Compound & Symmetry & Case & Theory & Volume per atom [Å3/atom] & experiment \\
\hline
CuMnO2 & P-1 & at 4.5 GPa & MACE-MPA-0 (machine-learned potential) & 11.8 & CuMnO2 (C2/m) at ambient pressure: volume 11.38 Å³/atom (diffraction) \\
ilmenite-type ZnSiO3 & - & - & PBEsol+D3(BJ) & 8.9 & ZnSiO3 (C2/c): volume 11.05 Å³/atom (diffraction) \\
CeB6 & Pm-3m & - & PBEsol & 9.8 & volume 10.14 Å³/atom (298 K, diffraction) \\
anatase-type SnO2 & I41/amd & - & AM05 & 13.8 & SnO2 (P42/mnm): volume 11.97 Å³/atom (diffraction) \\
Al3GaAs4 & P-43m & (111)-plane biaxial strain: +3% & SevenNet-l3i5 (machine-learned potential) & 24.7 & - \\
GeSb2Te4 & R3m & - & r2SCAN+rVV10 & 31.2 & - \\
ZrTiO4 & C2 & - & PBEsol & 26.1 & - \\
Ni2AgInSb & P3m1 & - & WC & 17.0 & - \\
ZrTi3O8 & P3m1 & - & MACE-MPA-0 (machine-learned potential) & 26.5 & - \\
Sn2SSe3 & P-3m1 & P-3m1 order with 12% unlike pairs & PBE+D3(BJ) & 24.7 & - \\
Co2Pt3Si10 & I4/mmm & +2.4% biaxial strain in the (001) plane & PBEsol & 14.7 & - \\
PtNi2 & P-3m1 & - & SevenNet-l3i5 (machine-learned potential) & 13.0 & - \\